DFT results

With BEEF-vdW, we obtain for Sc2GaN3 (space group C2/m) a volume per atom of 11.0 Å³ per atom.
With rMS-RPBEl, we obtain for TiMg (space group P4/nmm) a volume per atom of 20.0 Å³ per atom.
Calculations on RbK2YI6 (space group R-3) with PBEsol yield a volume per atom of 48.1 Å³ per atom.
Calculations on FeNiAs (space group #189) with HSE06 (remark: not the ground state) yield a volume per atom of 13.6 Å³ per atom.
With r²SCAN, we obtain for La2CuAg (space group #160) a volume per atom of 29.5 Å³ per atom.
Calculations on BaCaZnSb2 (space group #36) with PBEsol yield a volume per atom of 30.3 Å³ per atom.
With PBEsol, we obtain for CsPbBr3 (space group #140) a volume per atom of 39.2 Å³ per atom. Experimentally, CsPbBr3 (Pnma) has a volume of 39.66 Å³/atom (293 K, diffraction).
Calculations on TiY3N4 (space group Pm) with PET-OMAD-S (machine-learned potential) yield a volume per atom of 15.4 Å³ per atom.
Calculations on Hf2AlSiGe (space group Cm) with r²SCAN yield a volume per atom of 17.1 Å³ per atom.
Calculations on Zr2TiAu (space group #123) with HSE06 yield a volume per atom of 20.0 Å³ per atom.
Calculations on MgSn5 (space group #65) with PBEsol yield a volume per atom of 25.5 Å³ per atom.
With PBEsol, we obtain for tetragonal SrHfO3 (space group #140) (biaxial ε_∥ = +3%, (100) plane) a volume per atom of 14.0 Å³ per atom.
With PBEsol, we obtain for LaPdSi (space group #187) a volume per atom of 21.8 Å³ per atom.
Calculations on HfNbInC (space group #164) with HSE06 yield a volume per atom of 16.6 Å³ per atom.
With HSE06+D3(BJ), we obtain for ordered Zr0.5Ti0.5Te2 (space group #12) (+1.2% uniaxial deformation along [100]) a volume per atom of 26.4 Å³ per atom.
With HSE06+D3(BJ), we obtain for Sn2ZrS3Se3 (space group P3m1) (at 2 GPa) a volume per atom of 21.9 Å³ per atom.
Calculations on MgCd2Zn2S5 (space group Imm2) (-1% biaxial strain in the (001) plane) with PBEsol yield a volume per atom of 21.8 Å³ per atom.
With LDA, we obtain for CsNaPdO2 (space group #12) a volume per atom of 17.6 Å³ per atom.
With HSE06, we obtain for LiSr4B3N6 (space group #229) a volume per atom of 14.7 Å³ per atom. In the lab, it shows a volume of 14.80 Å³/atom (diffraction).
Calculations on ordered AlP0.4As0.6 (space group #119) (biaxial ε_∥ = -2%, (110) plane) with PBEsol yield a volume per atom of 21.4 Å³ per atom.
Calculations on Au2Al3 (space group #164) with EAM (force field) yield a volume per atom of 19.3 Å³ per atom.
With PET-MAD-S 1.6 (machine-learned potential), we obtain for Zn6S2Te3Se (space group #8) a volume per atom of 24.5 Å³ per atom.
Calculations on LaVO4 (space group #88) with PBEsol yield a volume per atom of 13.2 Å³ per atom. In experiments on LaVO4 (P21/c), the volume is 13.90 Å³/atom (293 K, diffraction).
With MS-B86bl, we obtain for Mn (space group #223) a volume per atom of 10.5 Å³ per atom. Experiment gives Mn (I-43m) a volume of 12.20 Å³/atom (diffraction).